First-principles data

In the lab, unstrained LaAlO3 (R-3c) shows a static permittivity of 24 (single crystal, 300 K, at 10 GHz). Calculations on rhombohedral perovskite lanthanum aluminium oxide (biaxial ε∥ = +3%, (112̄0) plane) with DFT (LDA) yield a static dielectric constant ε0 of 30.
Calculations on ScYTa₂O₈ (No. 5) with DFT-PBEsol (remark: without LO-TO splitting) yield a maximum zone-center phonon frequency (no LO-TO splitting) of 804 1/cm.
In the lab, LiGaSe2 (Pna21) shows a band gap of 3.13 eV (295 K, optical transmittance). With DFT-PBE, we obtain for LiGaSe2 (Pmn21) a calculated band gap of 0.8 eV.
With DFT-PBEsol, we obtain for MnFeSeTe (Pmm2) a net magnetic moment μ of 0.9 μ_B/atom.